Within PET-OMat-S+D3(BJ) (machine-learned potential), the hafnium titanium chloride HfTiCl8 (space group P2) is found to have an enthalpy of formation of -1.99 eV/atom.

Within SevenNet-0+D3(BJ) (machine-learned potential), the (11-20) surface of ferroelectric LiNbO3 (space group R3c) (10.4 Å film) is found to have a surface energy σ of 1.27 J m-2.

A (11-20) slab of Au2In3Sn intermetallic (space group R3m) (9.3 Å slab) was studied in GGA-PBEsol, where its average DOS within approximately ±0.2 eV of the Fermi level equals 0.470 states/eV per atom.

Within GGA-PBE, Mg2SO (1 1 0) (space group P4/mmm) (4.9 Å slab) is found to have a surface energy σ of 0.09 J m-2.

Within GGA-PBE, N incorporated on the C sublattice (N_{C}) in zinc blende TaC (1/16 substitution) is found to have a unit cell dimension a of 4.823 angstrom, an average of the 4 shortest interatomic distances from the doping site of 2.080 angstrom and a relative variation of the volume per atom of -0.380 %.

Within GGA-PBE, Zr2PtNi intermetallic (space group P21/m) is found to have a shortest interatomic distance d_min of 2.683 angstrom.

LiAlSiGeO6 (space group C2) was studied in PBE+D3(BJ) (remark: doubtful: it includes the strain energy of another functional's geometry), where its enthalpy of formation equals -2.44 eV/atom.

C54-TiSi2 (0 0 1) (4.3 Å slab) was studied in GGA-PBE, where its surface energy σ equals 1.81 J m-2.

Within DFT-LDA, Mg incorporated on the Li sublattice (Mg_{Li}) in LiHg3 intermetallic (space group P63/mmc) (16.7% Mg doping, +1.2% biaxial strain in the (0001) plane) is found to have an average DOS within approximately ±0.4 eV of the Fermi level of 0.252 states/eV per atom.

In experiments on Ge2SSe (alloy, Pnma), the ionisation energy is 5.6 eV (XPS). Within r2SCAN meta-GGA, a sheet of Ge2SSe (space group P21/m) (1 layer) is found to have an IP of 4.78 eV.

A (11-20) slab of lanthanum silver oxide LaAgO2 (space group R-3m) (7.6 Å slab) was studied in PBE+D3(BJ) (remark: doubtful: it includes the strain energy of another functional's geometry), where its surface energy σ equals 0.89 J m-2.

Ga substituting for Ge (site 2 of 2) in Zr3Ge3N8 (space group C2) (1 in 6) was studied in PET-OMat-S (machine-learned potential), where its energy of substitution equals 0.06 eV.

Within rigid-ion Morse (force field), the barium zirconium tin oxide Ba3Zr2SnO9 (space group P-3m1) is found to have a cell volume per atom of 14.5 Å^3/atom.

the vanadium boride V3B2 (space group P4/mbm) was studied in r2SCAN meta-GGA, where its average DOS within approximately ±0.4 eV of the Fermi level equals 0.368 states/eV per atom.

AgCu3O2 (space group R-3m) was studied in GGA-PBE, where its cell volume per atom equals 14.7 Å^3/atom.

Within r2SCAN meta-GGA, a (1 0 0) slab of LiSc intermetallic (space group P4/nmm) (6.4 Å slab) (remark: doubtful: it includes the strain energy of another functional's geometry) is found to have a surface energy σ of 0.85 J m-2.